DFT results

Task: estimate the r2SCAN result for MnIr2Zn in R-3m, #166.
Answer: atomic volume 13.6 Å³ per atom

Q: What does r2SCAN0 give for FrK2AgAu2As2 in C2/m, #12?
A: The energy at which optical absorption first reaches 10 per micrometre is 2.895 eV, the reflectance at 589 nm is 24.05 %, the refractive index at 589 nm is 2.925, the optical constant k at λ = 589 nm is 0.002, the refractive index at 193 nm is 1.253 and the optical constant k at λ = 193 nm is 1.621.

Q: What does PET-OMat-S (machine-learned potential) give for Ba3CoNb2O9 in P-3m1?
A: The isotropic shear modulus μ (Hill approximation) is 62.02 GPa, the Hill-averaged Young's modulus is 160.2 GPa, the C11 is 224.7 GPa, the C12 is 84.91 GPa, the C13 is 72.15 GPa and the C33 is 242.1 GPa.

Task: estimate the LDA result for Zn2GaAl in C2/m, #12 (-2.4% biaxial strain in the (001) plane).
Answer: calculated energy gap 0.00 eV

Task: estimate the TM result for UCuGa in P6_3/mmc, #194.
Answer: E_f -0.12 eV per atom

Q: What does HSE06+D3 give for C5H5FBrN in P2_1/m, #11 (remark: doubtful)?
A: The directionally averaged hole effective mass (harmonic mean) is 2.584 m0.

Task: estimate the TASK result for MoCl6 in P-31m, #162 (at 1 GPa).
Answer: calculated energy gap 1.38 eV

Task: estimate the r2SCAN result for MnFe3 in P6_3/mmc, #194 (remark: doubtful).
Answer: C11 -12.33 GPa, C12 343.4 GPa, C13 85.17 GPa, C33 278.8 GPa and C44 19.91 GPa

Task: estimate the MACE-MPA-0 (machine-learned potential) result for Ir7Ag in Fm-3m, #225.
Answer: bulk modulus K 361 GPa

Q: What does PBEsol give for Ru3As in Pm-3n, #223?
A: The crystal density is 11.21 g/cm³, the mean NN distance is 2.481 Å, the a is 4.820 Å and the mean distance between the ruthenium site and the 14 closest atoms is 2.801 Å.

Q: What does HSE06 give for MoP2 in Cmc21?
A: The transverse elastic wave velocity in the polycrystal is 4.940 km s⁻¹ and the elastic-constant Debye temperature TD is 667.3 K.

Q: What does HSE06 give for V2TiSi2C5 in P3m1, #156 (+1% biaxial strain in the (0001) plane)?
A: The calculated energy gap is 0.00 eV.

Experimentally, Ca4As2O (I4/mmm) has a = 4.537 Å.
Task: estimate the HSE06 result for anti-Ruddlesden–Popper Ca4As2O in I4/mmm, #139.
Answer: a 4.545 Å, cell length c 15.43 Å, crystal density 3.398 g/cm³, mean NN distance 2.575 Å, shortest O–neighbor distance in the first coordination shell 2.273 Å and longest O–neighbour distance in the first coordination sphere 2.273 Å

Task: estimate the r2SCAN+rVV10 result for Pt2Cu3 in R-3m, #166.
Answer: calculated energy gap 0.00 eV

Q: What does LAK give for Al4As3Sb in R3m, #160 (+2% uniaxial strain along [0001])?
A: The calculated energy gap is 1.16 eV.

Q: What does LDA give for Pt6CuSb in P4/mmm, #123 (P4/mmm order with 33% unlike pairs)?
A: The calculated energy gap is 0.00 eV.

Q: What does MACE-MPA-0 (machine-learned potential) give for Fe6PtPd in C2/m, #12 (P4/mmm order)?
A: The atomic volume is 13.0 Å³ per atom.

Q: What does SG4 give for Sc3AlTe6 in R-3?
A: The E_f is -0.97 eV per atom.

Q: What does HSE06 give for LaFe4Al8 in I4/mmm, #139 (at 5 GPa)?
A: The DOS within ~0.4 eV of EF is 0.309 states/eV per atom, the spin polarization near the Fermi level is -26.78 % and the largest local magnetic moment (spin contribution) is 2.764 μ_B.

Task: estimate the HSE06 result for SRO in P6_3mc, #186 (at 15 GPa).
Answer: DOS within ~0.2 eV of EF 0.479 states/eV per atom

Task: estimate the PET-OMat-S+D3(BJ) (machine-learned potential) result for ZrTi2Pt3Si3 in P3m1 (+1% biaxial strain in the (0001) plane).
Answer: strain energy 3.304 meV/atom and mean biaxial stress (tension positive) 3.012 GPa

Q: What does PBEsol give for Sr4MgS5 in I4/mmm, #139?
A: The electron band mass is 0.43 m0.

Q: What does MACE-MPA-0 (machine-learned potential) give for La2Ni4AlSi3 in P-4m2, #115?
A: The atomic volume is 16.5 Å³ per atom.

Q: What does TM give for V2NbIr3 in P4/mmm, #123?
A: The DOS within ~0.2 eV of EF is 1.016 states/eV per atom.